1. Pt4AgPdSi2 (Cm): DFT (LDA) density of electronic states g(E) within roughly 0.2 eV on either side of the Fermi level 0.363 states/eV per atom
2. TaTiSi3C5 (Cm): DFT-r2SCAN density of electronic states g(E) within roughly 0.2 eV on either side of the Fermi level 0.162 states/eV per atom
3. oP10-FeB4, ε_biax = +3% in the (001) plane: DFT-PBEsol density of electronic states g(E) within roughly 0.2 eV on either side of the Fermi level 0.414 states/eV per atom, elastic strain energy 23.36 meV atom⁻¹, direction-averaged in-plane stress σ_ip (positive for tension) 17.33 GPa
4. CoNiCu (I4mm): DFT (LDA) density of electronic states g(E) within roughly 0.2 eV on either side of the Fermi level 0.957 states/eV per atom, avg. Fermi velocity v_F 3.031 10⁵ m/s, near-E_F spin polarization -63.50 %, maximum site-projected spin moment 1.607 μ_B
5. IrPtAg2Al4 (P4mm), +3% [100] uniaxial strain, lateral dimensions fixed: DFT-PBEsol density of electronic states g(E) within roughly 0.2 eV on either side of the Fermi level 0.317 states/eV per atom, elastic strain energy 7.675 meV atom⁻¹, uniaxial tensile stress (negative in compression) 4.884 GPa
6. Sc4PSe3 (I4/mmm), lattice fixed to that of Sc4AsSe3: DFT (LDA) density of electronic states g(E) within roughly 0.2 eV on either side of the Fermi level 0.467 states/eV per atom
7. NiPdSi2 (Pmc21): DFT-PBEsol (remark: doubtful: the average over energy may be far from the value at the Fermi level itself, and can even change the other way) density of electronic states g(E) within roughly 0.2 eV on either side of the Fermi level 0.243 states/eV per atom
8. ZrAu3 (Pmmn), +3% biaxial strain in the (010) plane: DFT-PBEsol density of electronic states g(E) within roughly 0.2 eV on either side of the Fermi level 0.524 states/eV per atom, elastic strain energy 20.51 meV atom⁻¹, direction-averaged in-plane stress σ_ip (positive for tension) 6.013 GPa
9. beta-WB (Cmcm), ε_biax = +2.4% in the (001) plane: r2SCAN+SOC density of electronic states g(E) within roughly 0.2 eV on either side of the Fermi level 0.411 states/eV per atom, avg. Fermi velocity v_F 6.420 10⁵ m/s, elastic strain energy 20.94 meV atom⁻¹, direction-averaged in-plane stress σ_ip (positive for tension) 12.97 GPa
10. Ta2TiMoSi4 (Pmm2), -0.5% uniaxial strain along [010]: DFT-r2SCAN density of electronic states g(E) within roughly 0.2 eV on either side of the Fermi level 0.401 states/eV per atom, elastic strain energy 0.269 meV atom⁻¹, uniaxial tensile stress (negative in compression) -1.011 GPa
11. rutile-type IrO2: LDA (VWN) density of electronic states g(E) within roughly 0.2 eV on either side of the Fermi level 0.474 states/eV per atom
12. NbSn2S3Se3 (R3), under 4 GPa: rev-vdW-DF2 (remark: doubtful: the average over energy may be far from the value at the Fermi level itself, and can even change the other way) density of electronic states g(E) within roughly 0.2 eV on either side of the Fermi level 0.252 states/eV per atom
13. GdLi2Au3 (P4/mmm): PBEsol+U density of electronic states g(E) within roughly 0.2 eV on either side of the Fermi level 0.451 states/eV per atom, near-E_F spin polarization 15.09 %, maximum site-projected spin moment 7.188 μ_B
14. B2 InY: optB88-vdW density of electronic states g(E) within roughly 0.2 eV on either side of the Fermi level 0.540 states/eV per atom, avg. Fermi velocity v_F 4.234 10⁵ m/s, G_H 19.84 GPa, VRH Young's modulus 53.60 GPa, elastic stiffness coefficient c11 67.71 GPa, elastic stiffness coefficient c12 55.92 GPa
15. VMnFeZn (F-43m): WC (remark: doubtful) density of electronic states g(E) within roughly 0.2 eV on either side of the Fermi level 0.860 states/eV per atom, avg. Fermi velocity v_F 1.841 10⁵ m/s, near-E_F spin polarization -84.20 %, maximum site-projected spin moment 1.677 μ_B
16. MgRuCo2C (P4/mmm), +3% biaxial strain in the (001) plane, other dimensions held: DFT-PBEsol density of electronic states g(E) within roughly 0.2 eV on either side of the Fermi level 0.977 states/eV per atom, near-E_F spin polarization -74.12 %, maximum site-projected spin moment 0.951 μ_B, MAE per atom (> 0 for easy axis) -0.087 meV atom⁻¹, magneto-crystalline anisotropy energy (MAE) per volume (positive values favour an easy axis) -1.159 MJ/m³, m_L (most magnetic element) 0.024 μ_B
17. Lu4InGaN2 (P-6m2): DFT (LDA) density of electronic states g(E) within roughly 0.2 eV on either side of the Fermi level 0.493 states/eV per atom
18. V4Ni (Fmmm): DFT-PBEsol density of electronic states g(E) within roughly 0.2 eV on either side of the Fermi level 1.391 states/eV per atom
19. NbRu2Al (P4/mmm), ε_biax = -1% in the (100) plane: DFT (LDA) density of electronic states g(E) within roughly 0.2 eV on either side of the Fermi level 0.316 states/eV per atom, avg. Fermi velocity v_F 4.420 10⁵ m/s
20. Fe5Hg (Cmmm): DFT-PBEsol density of electronic states g(E) within roughly 0.2 eV on either side of the Fermi level 0.740 states/eV per atom, near-E_F spin polarization -32.26 %, G_H 65.91 GPa, VRH Young's modulus 175.4 GPa, maximum site-projected spin moment 2.569 μ_B, polycrystalline Poisson's ratio ν (Hill average) 0.330
21. Sc2PtCu2 (I4/mmm): DFT-HSE06 density of electronic states g(E) within roughly 0.2 eV on either side of the Fermi level 0.353 states/eV per atom
22. Hf3Sc3CoSb2 (P-62m): DFT-HSE06 density of electronic states g(E) within roughly 0.2 eV on either side of the Fermi level 0.913 states/eV per atom
23. Hf2ZrSe4Te2 (Cm), under 6 GPa: BEEF-vdW density of electronic states g(E) within roughly 0.2 eV on either side of the Fermi level 0.212 states/eV per atom
24. CoCu2In3 (P-3m1): DFT-PBEsol density of electronic states g(E) within roughly 0.2 eV on either side of the Fermi level 0.371 states/eV per atom, G_H 33.08 GPa, VRH Young's modulus 90.70 GPa, elastic stiffness coefficient c11 178.5 GPa, elastic stiffness coefficient c12 97.60 GPa, elastic stiffness coefficient c13 80.82 GPa
25. CuNi2Se4 (C2/m), on the lattice of CuFe2Se4: DFT-PBEsol density of electronic states g(E) within roughly 0.2 eV on either side of the Fermi level 0.621 states/eV per atom
26. D1a WNi4: DFT-r2SCAN density of electronic states g(E) within roughly 0.2 eV on either side of the Fermi level 0.861 states/eV per atom
27. V3RhPt4 (Amm2): vdW-DF-cx density of electronic states g(E) within roughly 0.2 eV on either side of the Fermi level 1.041 states/eV per atom
28. SrAg4Zn (P-6m2), ε_biax = +2% in the (0001) plane: r2SCAN+SOC (remark: doubtful) density of electronic states g(E) within roughly 0.2 eV on either side of the Fermi level 0.409 states/eV per atom
29. Pb2FeTaO6 (Pmm2), +2% [001] uniaxial strain, lateral dimensions fixed: DFT-PBEsol (remark: not the ground state) density of electronic states g(E) within roughly 0.2 eV on either side of the Fermi level 0.295 states/eV per atom, near-E_F spin polarization -50.41 %, maximum site-projected spin moment 3.458 μ_B, elastic strain energy 2.340 meV atom⁻¹, uniaxial tensile stress (negative in compression) 3.087 GPa [measured: unstrained Pb2FeTaO6 (alloy, R3m): ordered moment = 3.08 μB (for Fe, 10 K, neutron powder diffraction)]
30. LaAgIn5 (P4/mmm), ε_biax = -1.5% in the (001) plane: DFT-PBEsol (remark: doubtful) density of electronic states g(E) within roughly 0.2 eV on either side of the Fermi level 0.432 states/eV per atom
31. TiPt3 (Pmmn): DFT (LDA) density of electronic states g(E) within roughly 0.2 eV on either side of the Fermi level 0.442 states/eV per atom
32. Zr5Co (Cmmm): HSE12 density of electronic states g(E) within roughly 0.2 eV on either side of the Fermi level 0.802 states/eV per atom